DFT results

When Zn2Sn2As3Sb (space group C2) is calculated with r²SCAN, the volume per atom is 26.8 Å3/atom.

When 4H-carborundum is calculated with GGA-PBEsol, the volume per atom is 10.4 Å3/atom. In the lab, SiC (R3m) shows a volume of 10.33 Å³/atom (diffraction).

When CoN$_2$Ti$_4$Zn (space group No. 38) (+1.2% biaxial strain in the (010) plane) is calculated with HISS, the volume per atom is 11.9 Å3/atom.

When Al$_3$GaN$_3$P (space group No. 8) is calculated with TM, the volume per atom is 12.8 Å3/atom.

When NiWZr$_2$ (space group No. 123) is calculated with HSEsol, the volume per atom is 17.1 Å3/atom.

We ran r²SCAN on NiPtSi$_4$ (space group No. 166) and found that its volume per atom is 14.6 Å3/atom.

When barium metaantimonate (space group No. 162) is calculated with r²SCAN, the volume per atom is 15.8 Å3/atom. Experiment gives it a volume of 15.59 Å³/atom (294 K, diffraction).

We ran LDA on Mo$_2$Si (space group No. 140) and found that its volume per atom is 14.0 Å3/atom.